Simulation summary

MACE-MPA-0 (machine-learned potential) run on LaLuAl₂O₆ (lanthanum lutetium aluminum oxide) [I4̄2m] (remark: without LO-TO splitting) finished: highest Γ-point phonon frequency = 748 cm^-1
PET-OMat-S+D3(BJ) (machine-learned potential) run on antifluorite lithium selenide (remark: without LO-TO splitting) finished: highest Γ-point phonon frequency = 373 cm^-1
GGA-PBEsol run on InGaPSb [P3m1] (remark: without LO-TO splitting) finished: highest Γ-point phonon frequency = 327 cm^-1
rigid-ion Morse (force field) run on ordered Ba₀.₅Sr₀.₅TiO₃ [P4mm], -1.2% uniaxial strain parallel to [100] (remark: without LO-TO splitting) finished: highest Γ-point phonon frequency = 698 cm^-1
SevenNet-0 (machine-learned potential) run on HfSnSi₂O₈ [I4̄m2] (remark: without LO-TO splitting) finished: highest Γ-point phonon frequency = 967 cm^-1
GGA-PBEsol run on ordered Sc₀.₅In₀.₅N [R3̄m], -2% biaxial strain parallel to (0001) (remark: without LO-TO splitting) finished: highest Γ-point phonon frequency = 605 cm^-1
r²SCAN run on Au2Pb [Fd-3m], -2% biaxial strain in the (001) plane (remark: without LO-TO splitting) finished: highest Γ-point phonon frequency = 180 cm^-1
CHGNet 0.3.0 (machine-learned potential) run on 4H-germanium [P6₃/mmc] (remark: without LO-TO splitting) finished: highest Γ-point phonon frequency = 185 cm^-1 [experiment: Ge (Fd-3m): highest zone-centre phonon = 301 cm⁻¹ (Raman spectroscopy)]
optB88-vdW run on Hf4Se7Te [Cm] (remark: without LO-TO splitting) finished: highest Γ-point phonon frequency = 213 cm^-1
GGA-PBEsol run on Ti2GaAl [Cmmm] (remark: without LO-TO splitting) finished: highest Γ-point phonon frequency = 346 cm^-1
r²SCAN run on ordered W₀.₅Mo₀.₅N [Pmm2], -0.75% uniaxial strain parallel to [010] (remark: without LO-TO splitting) finished: highest Γ-point phonon frequency = 584 cm^-1
PET-MAD-S 1.6 (machine-learned potential) run on ordered Hg₀.₅Zn₀.₅Se [P3m1] (remark: without LO-TO splitting) finished: highest Γ-point phonon frequency = 206 cm^-1
GGA-PBEsol run on ordered Cd₀.₅Zn₀.₅Te [R3m] (remark: without LO-TO splitting) finished: highest Γ-point phonon frequency = 177 cm^-1
CHGNet 0.3.0 (machine-learned potential) run on CuCdZn₄O₆ (copper cadmium zinc oxide) [R3] (remark: without LO-TO splitting) finished: highest Γ-point phonon frequency = 486 cm^-1
PET-OMat-S (machine-learned potential) run on zinc-blende FeN [F-43m], +1.5% biaxial strain in the (001) plane, other dimensions held (remark: without LO-TO splitting) finished: highest Γ-point phonon frequency = 581 cm^-1
rev-vdW-DF2 run on PbSnCO [P3m1] (remark: without LO-TO splitting) finished: highest Γ-point phonon frequency = 558 cm^-1